Calculated properties

Formula; Space group; System; Theory; Remark; Result; measured
GaAlP2; P-4m2; +1.5% biaxial strain in the (001) plane, other dimensions held; GFN1-xTB (tight binding); -; lowest Γ-point phonon frequency excluding acoustic modes (imaginary reported as negative) 83.66 cm⁻¹; -
CuFeSeTe; R3m; -; DFT-PBEsol; -; theoretical E_gap 0.00 eV; -
hexagonal HfCo₆Ge₃Si₃; P-6m2, #187; -; MS2; -; DOS within ~0.4 eV of E_F 0.462 states/eV per atom; -
Al2SnO5; Cmcm; +0.8% biaxial strain in the (001) plane; DFT-PBEsol; -; volume per atom 11.1 Å^3/atom; -
trigonal PbSbAsO₆; P312, #149; +2% biaxial strain in the (0001) plane, other dimensions held; WC; -; "elastic strain energy 11.95 meV/atom; average in-plane normal stress (+ tensile, − compressive) 6.552 GPa"; -
B19 WIr; Pmma; -; DFT-PBEsol; -; "DOS within ~0.2 eV of E_F 0.611 states/eV per atom; average band velocity magnitude at E_F 5.821 10⁵ m/s"; -
B2 ZrOs; -; -; DFT-PBE; -; "DOS within ~0.2 eV of E_F 0.199 states/eV per atom; average band velocity magnitude at E_F 9.081 10⁵ m/s; direction-averaged ω_p 4.904 eV; ρ_0λ averaged over transport directions 18.19 10⁻¹⁶ Ω m²"; -
tetragonal NiAg₂Zn; P4/mmm, #123; -; DFT-r2SCAN; -; volume per atom 14.5 Å^3/atom; -
InF3; Pnma; -; DFT-PBE; doubtful; hole conductivity effective mass (directional harmonic mean) 4.925 m_0; -
LaCuSTe; P21/c; -; DFT-r2SCAN; -; "unit cell dimension a 6.509 angstrom; unit cell dimension b 7.786 angstrom; unit cell dimension c 7.512 angstrom; crystallographic density D_x 6.338 g cm⁻³; average nearest-neighbour interatomic distance 2.530 angstrom; β (conventional cell) 94.69 degrees"; a = 6.495, b = 7.769, c = 7.466 Å (153 K, X-ray diffraction, on the paper's own axes)
orthorhombic GeHf₂O₆; C222, #21; -1% biaxial strain in the (100) plane; DFT-PBE; -; theoretical direct band gap 4.429 eV; -
tetragonal HfNbC₂; P4/mmm, #123; -; PET-OMAD-S (machine-learned potential); -; lowest Γ-point phonon frequency excluding acoustic modes (imaginary reported as negative) 178.2 cm⁻¹; -